Computed values

At the DFT-r2SCAN level, orthorhombic Ag<sub>2</sub>Te (Cmcm, no. 63) shows a hole mass (harmonic mean over directions) of 0.293 m_e, a shear modulus (Hill average) of 10.39 GPa, a Young's modulus (Hill average) of 27.80 GPa, a transverse speed of sound in a polycrystal of 1.208 km/s and an elastic Debye temperature of 135.1 K. As measured, Ag2Te (α, monoclinic, P21/c) has a Debye temperature of 150 K (80 K). As measured, Ag2Te (β, Fm-3m) has a hole mass of 1.5 m_e.
According to HLE17, trigonal Hf<sub>2</sub>Pt<sub>2</sub>S<sub>3</sub>Se<sub>5</sub> (P3m1, no. 156) has a hole mass (harmonic mean over directions) of 2.020 m_e.
At the PBEsol+D3(BJ) level, rhombohedral NaCdI<sub>3</sub> (R-3, no. 148) (-1% biaxial strain in the (0001) plane) (remark: doubtful) shows a hole mass (harmonic mean over directions) of 0.984 m_e.
At the DFT-PBEsol level, La2Pd2O7 (Fd-3m) shows a hole mass (harmonic mean over directions) of 1.672 m_e, a shear modulus (Hill average) of 74.14 GPa, a Young's modulus (Hill average) of 195.5 GPa, an elastic constant C11 of 255.9 GPa and an elastic constant C12 of 140.7 GPa.
According to DFT-PBEsol, rhombohedral Sr<sub>2</sub>SiGeH<sub>12</sub> (R-3m, no. 166) (+2.4% biaxial strain in the (0001) plane, other dimensions held) (remark: doubtful) has a hole mass (harmonic mean over directions) of 0.573 m_e.
At the DFT-r2SCAN level, monoclinic Sr<sub>2</sub>GeO<sub>2</sub>Se<sub>2</sub> (C2/m, no. 12) shows a hole mass (harmonic mean over directions) of 0.838 m_e.
According to DFT-HSE06, Ni2SiO4 (Fd-3m) (at 20 GPa) has a hole mass (harmonic mean over directions) of 1.135 m_e and a largest spin moment on one atom of 1.692 μB. In experiments on Ni2SiO4 (Pnma) at ambient pressure, the ordered moment is 2.03 μB (for Ni, 2 K, neutron powder diffraction).
At the r2SCAN+D3(BJ) level, rhombohedral Se (R-3, no. 148) (at 1.5 GPa) (remark: doubtful) shows a hole mass (harmonic mean over directions) of 1.753 m_e. When Se (trigonal, P3121) at ambient pressure is measured, the hole mass is 1.4 m_e (density-of-states).
At the rVV10 level, triclinic IAtCl<sub>2</sub> (P-1, no. 2) (remark: doubtful: the gap is so narrow that the bands may be inverted) shows a hole mass (harmonic mean over directions) of 0.594 m_e.
At the DFT-PBEsol level, hexagonal Lu<sub>3</sub>CuSiSe<sub>7</sub> (P6<sub>3</sub>, no. 173) (on the lattice of La3CuSiSe7) shows a hole mass (harmonic mean over directions) of 0.918 m_e.
At the DFT-r2SCAN level, rhombohedral SnGeSeTe (R3m, no. 160) (remark: doubtful) shows a hole mass (harmonic mean over directions) of 0.186 m_e.
At the DFT-r2SCAN level, rhombohedral KNaBeGeF<sub>6</sub> (R3, no. 146) (remark: doubtful) shows a hole mass (harmonic mean over directions) of 7.437 m_e.
According to DFT-r2SCAN, trigonal CdZn<sub>2</sub>Se<sub>2</sub>Te (P3m1, no. 156) has a hole mass (harmonic mean over directions) of 0.294 m_e.
At the DFT-PBEsol level, rhombohedral SbInF<sub>6</sub> (R-3, no. 148) (-2.25% biaxial strain in the (0001) plane, other dimensions held) (remark: doubtful) shows a hole mass (harmonic mean over directions) of 1.601 m_e.
At the TASK level, CIN (Pmmn) (at 1.5 GPa) shows a hole mass (harmonic mean over directions) of 1.039 m_e.
According to WC, KRb3Li4Te4 (I4mm) (-1.5% biaxial strain in the (001) plane, other dimensions held) (remark: doubtful) has a hole mass (harmonic mean over directions) of 0.731 m_e.
At the r2SCAN+D3(BJ) level, monoclinic C<sub>28</sub>H<sub>32</sub>CdO<sub>9</sub> (C2, no. 5) (at 3 GPa) (remark: doubtful) shows a hole mass (harmonic mean over directions) of 5.290 m_e.
According to DFT-PBEsol, C4Si (R3m) (-2.4% uniaxial strain along [0001]) has a hole mass (harmonic mean over directions) of 0.556 m_e, an energy relative to the unstrained cell of 11.79 meV/atom and a uniaxial stress, positive in tension of -21.04 GPa.
According to DFT-r2SCAN, monoclinic Si<sub>2</sub>H<sub>2</sub>Cl<sub>4</sub> (P2<sub>1</sub>/c, no. 14) (remark: doubtful) has a hole mass (harmonic mean over directions) of 5.884 m_e.
At the DFT-r2SCAN level, rhombohedral In<sub>2</sub>GaAlP<sub>4</sub> (R3m, no. 160) (+0.8% biaxial strain in the (0001) plane) shows a hole mass (harmonic mean over directions) of 0.245 m_e, an energy relative to the unstrained cell of 1.389 meV/atom and a mean in-plane stress, positive in tension of 1.272 GPa.
At the r2SCAN+D3(BJ) level, hexagonal WSe<sub>2</sub> (P-6m2, no. 187) (+3% biaxial strain in the (0001) plane, other dimensions held) shows a hole mass (harmonic mean over directions) of 0.784 m_e, an energy relative to the unstrained cell of 26.29 meV/atom and a mean in-plane stress, positive in tension of 6.343 GPa. In the lab, WSe2 (monolayer, P63/mmc) shows a hole mass of 0.45 m_e (monolayer, temperature dependence of Shubnikov-de Haas oscillation amplitude).
At the DFT-PBEsol level, pavonite (AgBi<sub>3</sub>S<sub>5</sub>) shows a hole mass (harmonic mean over directions) of 0.513 m_e.
According to DFT-HSE06, orthorhombic Ga<sub>4</sub>SnSb<sub>2</sub>Te (Fmm2, no. 42) (Fmm2 order) has a hole mass (harmonic mean over directions) of 0.063 m_e.
At the rev-vdW-DF2 level, orthorhombic PbS (Cmcm, no. 63) shows a hole mass (harmonic mean over directions) of 0.205 m_e and a median energy of the optical transitions of 3.000 eV. Experiment gives PbS (halite, Fm-3m) a hole mass of 0.1 m_e (density-of-states).